Simulation summary

Within G0W0@r²SCAN, Ba2NCl (space group R-3m, No. 166) is found to have a smallest direct energy gap from single-shot GW with r²SCAN orbitals and eigenvalues of 2.18 eV and an energy of the minimum direct gap above Eg in r²SCAN-based G₀W₀ of 0.00 eV.
BaZnSi (space group P4/nmm, No. 129) was studied in r²SCAN, where its magnetic moment per atom equals 0.00 μB/atom.
BiO2 (space group P42/mnm) was studied in r²SCAN, where its mass density equals 8.70 g/cm³, its energy above the lowest-energy combination of other phases equals 96 meV/atom, its cohesive energy (E_coh) equals 3.66 eV/atom and its DOS(EF) equals 0.35 per eV per atom.
SrCdO2 (space group Pmmm, No. 47) was studied in a learned potential, harmonic, on a structure that the potential relaxed and DFT didn't, where its lowest Γ-point optical phonon frequency from a machine-learned potential (negative if imaginary) equals 71 cm⁻¹, its maximum phonon frequency at Γ from a machine-learned interatomic potential (no NAC) equals 492 cm⁻¹, its lowest vibrational wavenumber among modes that double the unit cell (machine-learned force field, negative when imaginary) equals 38 cm⁻¹, its wavenumber of the largest imaginary mode from a machine-learned force field (written as negative, 0 if absent) equals 0 cm⁻¹, its MLIP maximum phonon frequency equals 512 cm⁻¹ and its mean phonon frequency ⟨ω⟩ (MLIP) equals 233 cm⁻¹.
Within r²SCAN+rVV10, Ge2SeS (space group R3m) is found to have a magnetic moment per atom of 0.00 μB/atom.
NbPdSi (space group Pnma, No. 62) was studied in PBE, where its ΔHf equals -0.69 eV/atom.
Within r²SCAN+rVV10, K2AgFeI6 (space group P2_1/c, No. 14) is found to have a ΔHf of -0.83 eV/atom.
CaNpF5 (space group Cc, No. 9) was studied in r²SCAN, where its atomic volume equals 12.8 Å³ per atom.
BeCoO2 (space group I-42d, No. 122) was studied in r²SCAN+U, where its maximum atomic magnetic moment μ_max equals 2.44 Bohr magnetons, its spontaneous magnetization equals 0.00 T and its ferromagnetic stabilization energy relative to the lowest competing magnetic order equals -75 meV per magnetic atom.
Within HSE06, IrSeBr (space group Pmn2_1, No. 31) is found to have a computed bandgap of 0.88 eV.
Within r²SCAN, K2Mn3S4 (space group Ibam, No. 72) is found to have a magnetic moment per atom of 0.00 μB/atom.
Within PBE, FeF4 (space group Im-3, No. 204) is found to have a ΔHf of -1.91 eV/atom.
KLu2PS2 (space group R-3m, No. 166) was studied in r²SCAN+rVV10, where its ΔHf equals -2.00 eV/atom.
FeF2 (space group C2/m, No. 12) (start: HSE06) was studied in spin-polarised G0W0@HSE06, where its onset of empty d states above EC in HSE06-based G0W0 equals 1.67 eV.
PrRe2Os2B4 (space group P-4, No. 81) was studied in PBE, where its B0 equals 253 GPa.
stannite CuZn2GaSe4 (space group I-42m, No. 121) was studied in r²SCAN+rVV10, where its ΔHf equals -0.69 eV/atom.
Within HSE06, Cs2MnP2O7 (space group Cm) is found to have a maximum atomic magnetic moment μ_max of 4.20 Bohr magnetons, a spontaneous magnetization of 0.00 T and a ferromagnetic stabilization energy relative to the lowest competing magnetic order of -3 meV per magnetic atom.
Within r²SCAN, MgFeCrO4 (space group Cmc2_1, No. 36) is found to have a mass density of 4.50 g/cm³, an energy above the lowest-energy combination of other phases of 89 meV/atom and a cohesive energy (E_coh) of 5.31 eV/atom.
Within r²SCAN+rVV10, BiSnO2Br (space group I4mm) is found to have an atomic volume of 19.8 Å³ per atom.
Within r²SCAN, SrYFe2O5 (space group P4/mmm, No. 123) is found to have an atomic volume of 12.2 Å³ per atom.
delta-Pd2Al3 was studied in r²SCAN, where its B0 equals 141 GPa.
GdSi2 (space group P6/mmm, No. 191) was studied in r²SCAN, where its B0 equals 88 GPa.
Within HSE06, SrTa2F12 (space group P2/m, No. 10) is found to have a computed smallest direct band-gap energy Eg,dir of 8.09 eV.
Within PBE, NdSeCl (space group Pnma, No. 62) (remark: 4f moments left out) is found to have a magnetic moment per atom of 0.00 μB/atom.
Within r²SCAN, KLaOsO6 (space group P312, No. 149) is found to have an atomic volume of 17.7 Å³ per atom.
Within r²SCAN+rVV10, Cs4BiBr3 (space group C2/m, No. 12) is found to have a magnetic moment per atom of 0.00 μB/atom.
Within PBE, CuS (space group P6_3/mmc, No. 194) is found to have a ΔHf of -0.04 eV/atom. When CuS (hexagonal, P63/mmc) is measured, the formation enthalpy is -53 kJ/mol.
CrMo(PO4)2 (space group C2/m) was studied in r²SCAN, where its mass density equals 4.26 g/cm³, its energy above the lowest-energy combination of other phases equals 10 meV/atom and its cohesive energy (E_coh) equals 5.50 eV/atom.
Rb2KMnO4 (space group Imm2) was studied in r²SCAN+U, where its ΔHf equals -1.74 eV/atom.
SrPb3 (space group R-3m, No. 166) was studied in r²SCAN, where its atomic volume equals 31.9 Å³ per atom. When SrPb3 (P4/mmm) is measured, the volume is 30.84 Å³/atom (diffraction).
Within PBE, BaSmAuSe3 (space group Cmcm, No. 63) (remark: 4f moments left out) is found to have a magnetic moment per atom of 0.00 μB/atom.
Within PBE, LaUO4 (space group I4_1/a, No. 88) is found to have a maximum atomic magnetic moment μ_max of 0.92 Bohr magnetons, a spontaneous magnetization of 0.14 T, a magnitude of the spin polarisation P at the Fermi energy of 100 % and a ferromagnetic stabilization energy relative to the lowest competing magnetic order of 15 meV per magnetic atom.